CoPd [R-3m], biaxially strained by +0.75% in the (10-10) plane | MACE-MPA-0 (machine-learned potential) | volume: 13.6 Å³/atom
Pb2HfTiO6 [P4/mmm], at 4.5 GPa | DFT (PBEsol) | volume: 12.7 Å³/atom
PbHfO3 [P4mm] | MACE-MPA-0 (machine-learned potential) | volume: 14.6 Å³/atom; vs expt.: PbHfO3 (Pbam): volume 13.97 Å³/atom (diffraction)
monoclinic Gd2O3 [C2/m], -3.6% biaxial strain in the (001) plane | rigid-ion Morse (force field) | volume: 14.0 Å³/atom; vs expt.: unstrained Gd2O3 (Ia-3): volume 15.80 Å³/atom (293 K, diffraction)
Ru2AsS [Pmm2], at 10 GPa | DFT-LDA | volume: 13.9 Å³/atom
KGeAsCl2 [P-6m2], at a pressure of 3 GPa | DFT-LDA | volume: 25.0 Å³/atom
ζ′-Ag2Ga | DFT-LDA | volume: 15.9 Å³/atom
LuYO3 [P3m1] | DFT (PBEsol) | volume: 12.8 Å³/atom
InAg7O4 [C2/m], at a pressure of 20 GPa | DFT (PBE) | volume: 14.6 Å³/atom
tetragonal GeO2, biaxially strained by +1.2% in the (001) plane | DFT (PBEsol) | volume: 9.6 Å³/atom; vs expt.: unstrained GeO2 (P42/mnm): volume 9.21 Å³/atom (diffraction)
LiScF4 [R-3m], at a pressure of 6 GPa | DFT-LDA | volume: 9.7 Å³/atom
InGa3AlNAs4 [Cm] | MACE-MPA-0 (machine-learned potential) | volume: 21.6 Å³/atom
V2CGe [P63/mmc] | rSCAN | volume: 11.7 Å³/atom
CoNiGeSi [Pmm2], uniaxially strained by -2.25% along [100] | DFT (PBEsol) | volume: 11.8 Å³/atom
SrTiO3 [P4mm] | PET-OMAD-S (machine-learned potential) | volume: 11.8 Å³/atom; vs expt.: SrTiO3 (Pm-3m): volume 11.91 Å³/atom (diffraction)
L10 CoPt | LAK | volume: 14.0 Å³/atom; vs expt.: volume 13.34 Å³/atom (diffraction)
Sr2ZrSnO6 [P4/mmm], at a pressure of 3 GPa | rigid-ion Morse (force field) | volume: 13.7 Å³/atom
ordered Ta0.5Nb0.5Ru [I4/mmm], at a pressure of 5 GPa | DFT (PBE) | volume: 15.7 Å³/atom
rocksalt GeC | DFT (PBEsol) | volume: 10.2 Å³/atom
Cs2NaYCl6 [P4/mmm], at a pressure of 8 GPa | DFT (PBEsol) | volume: 24.6 Å³/atom; vs expt.: Cs2NaYCl6 (Fm-3m) at ambient pressure: volume 30.97 Å³/atom (diffraction)
α-GeTe [R3m] | PET-OMat-S (machine-learned potential) | volume: 28.3 Å³/atom; vs expt.: GeTe (Fm-3m): volume 26.81 Å³/atom (diffraction)
Ruddlesden–Popper Na2La2Ti3O10 | DFT (PBEsol) | volume: 12.3 Å³/atom; vs expt.: volume 12.36 Å³/atom (diffraction)
Sr2NbTiO6 [P4/mmm], biaxially strained by -1.5% in the (110) plane | PET-OMAD-S (machine-learned potential) | volume: 12.2 Å³/atom
hcp Re [P63/mmc] | r2SCAN meta-GGA | volume: 14.7 Å³/atom; vs expt.: volume 14.71 Å³/atom (diffraction)